Simulation summary

TM gives NbMoSi4C6 (P3m1) a total magnetic moment per atom of 0.0 μB/atom.

WC predicts that Ba<sub>2</sub>Sc<sub>2</sub>O<sub>5</sub> (C2/m, No. 12) has a calculated electronic band gap of 3.6 eV.

vdW-DF3-opt2 gives RbRhSe2 (R-3m) a calculated smallest valence-to-conduction band gap at the same k-point of 0.906 eV.

HSE06 gives HfTaNbCu (F-43m, No. 216) an E<sub>form</sub> of 0.2 eV/atom.

TM predicts that Y6Si3Te2S (C2/m) has an E<sub>form</sub> of -1.2 eV/atom.

TASK predicts that ordered PbSe<sub>0.2</sub>Te<sub>0.8</sub> (C2/m, No. 12) (remark: doubtful) has an effective mass of electrons of 0.19 m₀.

PBEsol gives AlB3N3Sb (R3m) a calculated electronic band gap of 0.0 eV.

r²SCAN predicts that MgCd<sub>2</sub>Zn<sub>3</sub>Se<sub>6</sub> (P3m1, No. 156) has a V/N of 25 Å³/atom.

r²SCAN gives barium antimonate (P4/mmm, No. 123) (biaxial ε<sub>∥</sub> = +2%, (001) plane) a V/N of 14 Å³/atom. In experiments on unstrained BaSb2O6 (P-31m), the volume is 15.59 Å³/atom (294 K, diffraction).

PBEsol gives BaAu<sub>2</sub>P<sub>4</sub> (I4/mmm, No. 139) an average DOS within approximately ±0.2 eV of the Fermi level of 0.387 states/eV per atom, a G<sub>Hill</sub> of 12.07 GPa, an isotropic Young's modulus in the Voigt–Reuss–Hill (VRH) scheme of 34.59 GPa, a C<sub>11</sub> of 139.7 GPa, a C<sub>12</sub> of 38.61 GPa and a C<sub>13</sub> of 78.08 GPa.

r²SCAN gives Ba<sub>2</sub>Ni (R-3m, No. 166) an a-axis length of 4.490 angstrom, a c lattice constant of 22.21 angstrom, a density ρ of 4.283 g/cm³, a mean nearest-neighbour (NN) spacing of 3.077 angstrom and a mean separation ⟨d⟩ between nickel and its 6 closest neighbors of 3.077 angstrom.

vdW-DF3-opt1 gives Pt<sub>2</sub>Se<sub>2</sub>ClF<sub>3</sub> (P1, No. 1) an E<sub>form</sub> of -0.9 eV/atom.